DFT results

monoclinic Cu2 Hf1 Se5 Sr2 (space group C2/m, No. 12); PET-MAD-S 1.6 (machine-learned potential) (remark: without LO-TO splitting); highest Γ-point phonon frequency: 210 cm⁻¹
tetragonal Cd2 Cl2 F4 In1 Tl1 (space group I4mm, No. 107), at a pressure of 4 GPa; evGW0@PBEsol; calculated direct gap Eg,dir: 4.361 eV
tetragonal B2 N1 Rh2 Sr1 (space group I4/mmm, No. 139); r²SCAN; DOS near EF (about ±0.2 eV): 0.229 states/eV per atom
Sc4SSe3Te2 (space group R3m); HSE06+D3(BJ); E_form: -1.80 eV atom⁻¹
cubic In1 Nb6 Sn1 (space group Pm-3, No. 200), uniaxial strain ∥ [001]: +2%, transverse dimensions constant; r²SCAN; DOS near EF (about ±0.2 eV): 1.389 states/eV per atom; total energy per atom referenced to zero strain: 4.075 meV per atom; uniaxial normal stress (compression negative): 3.797 GPa
In6PAs5 (space group C222); PBEsol; lowest optical phonon frequency at Γ (imaginary shown as negative): 48.79 cm⁻¹; lattice thermal conductivity (κxx + κyy + κzz)/3 at 300 K: 20.04 W/(m K); κl,avg (300 K, no isotope scattering): 20.07 W/(m K)
cubic cesium cadmium trichloride (space group Pm-3m, No. 221); B3PW91; calculated direct gap Eg,dir: 3.816 eV [experiment: CsCdCl3 (P63/mmc): optical gap = 4.75 eV (optical absorption)]
orthorhombic Al1 Ni1 Sc2 (space group Pmm2, No. 25); optB86b-vdW; DOS near EF (about ±0.2 eV): 0.548 states/eV per atom; avg. Fermi velocity vF: 3.417 10⁵ m/s
Sr6S5Se (space group C2/m), +2.25% biaxial strain in the (001) plane, other dimensions held; MACE-MPA-0 (machine-learned potential); total energy per atom referenced to zero strain: 9.388 meV per atom; mean in-plane stress (negative in compression): 2.249 GPa
InSiS3 (space group P-31m); rVV10; average volume per atom: 22.4 Å^3/atom
BaLa2SnO6 (space group R3), +3% uniaxial strain along [0001]; PBEsol; lowest optical phonon frequency at Γ (imaginary shown as negative): 73.40 cm⁻¹; ⟨ε∞⟩: 4.364; polarization-averaged long-wavelength refractive index: 2.089; Δn (ne − no): -0.064
Ag5Cu (space group P4/mmm); PBEsol; E_form: 0.03 eV atom⁻¹
orthorhombic Pt1 W1 (space group Pmma, No. 51); r²SCAN; average volume per atom: 15.3 Å^3/atom
monoclinic I2 Se2 Zr1 (space group C2/m, No. 12), +2% (001) biaxial strain; r2SCAN+D3(BJ); total energy per atom referenced to zero strain: 5.453 meV per atom; mean in-plane stress (negative in compression): 1.300 GPa
orthorhombic Al6 Co1 Ir2 Nb1 Ti2 (space group Amm2, No. 38); OFR2; E_form: -0.62 eV atom⁻¹
monoclinic S4 Ti1 V1 (space group P2/m, No. 10); r²SCAN; magnetization M: 0.17 Bohr magnetons per atom
orthorhombic Co2 In1 Y2 (space group Immm, No. 71); PET-OMat-S (machine-learned potential); average volume per atom: 20.0 Å^3/atom
orthorhombic Ge1 S6 Si2 (space group Fdd2, No. 43); LDA (remark: doubtful: it includes the strain energy of another functional's geometry); E_form: -0.61 eV atom⁻¹
cubic Co4 Mo1 Ta1 (space group F-43m, No. 216); HSE06 (remark: doubtful: a missing or small moment may come from starting with too little spin, or none); average volume per atom: 11.9 Å^3/atom
monoclinic Al3 As1 P1 Sb1 (space group Cm, No. 8), at a pressure of 1.5 GPa; r²SCAN (remark: without LO-TO splitting); highest Γ-point phonon frequency: 429 cm⁻¹
cubic Pb2 Pt1 (space group Fm-3m, No. 225); r²SCAN; average volume per atom: 25.7 Å^3/atom
SrMgC2O6 (space group R-3); r²SCAN; average volume per atom: 11.5 Å^3/atom
ScBiO3 (space group R-3); r²SCAN (remark: without LO-TO splitting); highest Γ-point phonon frequency: 575 cm⁻¹
tetragonal Ba2GeO4 (dibarium germanate) (space group I4/mmm, No. 139), with the lattice vectors of Ba2SnO4; G0W0+BSE; index of refraction n at a wavelength of 589 nm accounting for electron-hole attraction: 2.102 [experiment: unstrained Ba2GeO4 (orthorhombic, Pnma): refractive index = 1.83 (at 589 nm, least principal value)]